Crystal, Space group, Case, Functional, Remark, Result, experiment
hexagonal ZnTe, "P63mc, No. 186", at 1 gigapascals, Stillinger-Weber (force field), without LO-TO splitting, maximum zone-center phonon frequency (no LO-TO splitting) 284 cm^-1, ZnTe (F-43m) at ambient pressure: highest zone-centre phonon = 176.8 cm⁻¹ (inelastic neutron scattering at room temperature)
AlNbO4, F-43m, -, DFT (PBEsol), -, bulk modulus K 96 GPa, -